{"compound": "orthorhombic Mo2WN3", "space_group": "Cmc2_1", "method": "r²SCAN", "heat of formation [eV per atom]": -0.41}
{"compound": "trigonal LuYO3", "space_group": "P3m1", "method": "LDA", "electron band mass [m_e]": 0.80}
{"compound": "orthorhombic PdNiSi2", "space_group": "Pmc2_1", "system": "[100] axis strained by -2.4%, remaining dimensions unchanged", "method": "GGA-PBEsol", "electronic DOS in a window of about ±0.2 eV centered on the Fermi energy [states/eV per atom]": 0.279, "stress along the uniaxial loading direction (positive for tension) [GPa]": -5.452}
{"compound": "rhombohedral FeNi2TeO6", "space_group": "R3", "method": "PBE+U", "volume [A^3/atom]": 11.1}
{"compound": "CdSn3O4", "system": "sheet", "method": "PBEsol+U", "hole effective mass mh* harmonically averaged over directions [m_e]": 3.915}
{"compound": "diamond cubic silicon", "method": "MACE-MPA-0 (machine-learned potential)", "Voigt–Reuss–Hill shear modulus [GPa]": 49.17, "Hill Young's modulus EH [GPa]": 124.0, "C11 [GPa]": 127.3, "C12 [GPa]": 65.85, "C44 [GPa]": 67.37, "ν (Hill average)": 0.261, "measured": "shear modulus = 63.7 GPa (300 K), Young's modulus = 161 GPa (polycrystal, polysilicon), C11 = 165.6 GPa (298 K), C12 = 63.9 GPa (diamond, 300 K), C44 = 79.6 GPa (cubic, single crystal, 298 K), Poisson's ratio = 0.279"}
{"compound": "trigonal ordered Sn0.75Si0.25", "space_group": "P3m1", "system": "(0001) in-plane biaxial strain of -1%", "method": "GFN1-xTB (tight binding)", "volume [A^3/atom]": 30.6}
{"compound": "orthorhombic SiO2 (silicon dioxide)", "space_group": "Pccn", "system": "(100) in-plane biaxial strain of +1.6%", "method": "MACE-MPA-0 (machine-learned potential)", "volume [A^3/atom]": 14.2, "measured": "unstrained SiO2 (P3221): volume = 12.56 Å³/atom (diffraction)"}
{"compound": "trigonal CdHgZnS3", "space_group": "P3m1", "system": "(0001) in-plane biaxial strain of +2%", "method": "Stillinger-Weber (force field)", "lowest ω_opt(Γ) (< 0 if imaginary) [cm-1]": 57.91}
{"compound": "ZrHf3Si2Ge2", "space_group": "Pmm2", "method": "GGA-PBEsol", "theoretical density [g/cm3]": 9.620, "average nearest-neighbour interatomic distance [Å]": 2.716, "a [Å]": 3.894, "cell parameter along the b axis [Å]": 7.553, "unit-cell parameter c [Å]": 4.860, "mean Hf-site bond distance (CN = 12) [Å]": 2.969}
{"compound": "tetragonal BTO", "space_group": "P4mm", "system": "(110) in-plane biaxial strain of +1.6%", "method": "r²SCAN", "energy relative to the unstrained structure [meV/atom]": 5.018, "average in-plane stress (σxx + σyy)/2 (tensile > 0) [GPa]": 4.166}
{"compound": "rhombohedral LaTaP2Cl2", "space_group": "R-3m", "method": "PET-OMat-S (machine-learned potential)", "remark": "without LO-TO splitting", "top zone-centre optical mode [cm-1]": 374}
{"compound": "rhombohedral BFO", "space_group": "R3c", "system": "under uniaxial strain of +0.5% in the [11-20] direction", "method": "GGA-PBE", "remark": "not the ground state", "electronic DOS in a window of about ±0.2 eV centered on the Fermi energy [states/eV per atom]": 0.604, "electron spin polarization in an energy window around EF [%]": -57.13, "maximum atom-resolved spin moment [μ_B]": 3.363, "energy relative to the unstrained structure [meV/atom]": 0.093, "stress along the uniaxial loading direction (positive for tension) [GPa]": 0.584, "measured": "unstrained BiFeO3 (rhombohedrally distorted perovskite, R3c): ordered moment = 4.11 μB (single crystal, for Fe)"}
{"compound": "monoclinic Li2HfO3 (lithium hafnate)", "space_group": "C2/m", "system": "(001) in-plane biaxial strain of +1%", "method": "HSE06@PBE", "calculated Eg (direct) [eV]": 6.554}
{"compound": "InGa4AlN6", "space_group": "P3m1", "method": "GGA-PBE", "volume [A^3/atom]": 12.3}
{"compound": "tetragonal MgTaNbO6", "space_group": "P-42_1m", "system": "under uniaxial strain of -1.6% in the [001] direction", "method": "r²SCAN", "remark": "without LO-TO splitting", "top zone-centre optical mode [cm-1]": 885}
{"compound": "orthorhombic Ta2O5 (tantala)", "space_group": "Pbam", "method": "SevenNet-0 (machine-learned potential)", "relative energy vs. the Pmmn polymorph [meV/atom]": 66.46}
{"compound": "B2 PdCu", "space_group": "Pm-3m", "method": "AM05", "Fermi-surface average of vF [10⁵ m/s]": 3.790, "Voigt–Reuss–Hill shear modulus [GPa]": 53.40, "Hill Young's modulus EH [GPa]": 146.0, "C11 [GPa]": 205.6, "C12 [GPa]": 170.9, "C44 [GPa]": 108.2}
{"compound": "orthorhombic IrCo2NiAl4", "space_group": "Pmmm", "system": "(001) in-plane biaxial strain of -0.75%", "method": "GGA-PBE", "magnetization M [Bohr magnetons per atom]": 0.08}
{"compound": "rhombohedral Y2In3Al2N7", "space_group": "R3m", "method": "GGA-PBEsol", "volume [A^3/atom]": 11.9}
{"compound": "orthorhombic P2S3 (diphosphorus trisulfide)", "space_group": "Pnma", "system": "at the lattice parameters of P2Se3", "method": "PBE+D3(BJ)", "electron band mass [m_e]": 0.37}
{"compound": "Ti3Al5", "space_group": "Pmmm", "system": "+2% uniaxial strain along [100]", "method": "GGA-PBEsol", "longest center-to-vertex distance in the Al coordination polyhedron [Å]": 2.907, "mean transverse strain ε_trans [%]": -0.539}
{"compound": "Sr2MnS4", "space_group": "I4/mmm", "system": "+3.6% biaxial strain in the (001) plane", "method": "GGA-PBEsol", "calculated Eg [eV]": 0.00}
{"compound": "tetragonal AuI (gold monoiodide)", "space_group": "P4_2/ncm", "system": "+4.5% biaxial strain parallel to (001), zero out-of-plane strain", "method": "PBE0", "calculated Eg (direct) [eV]": 3.350}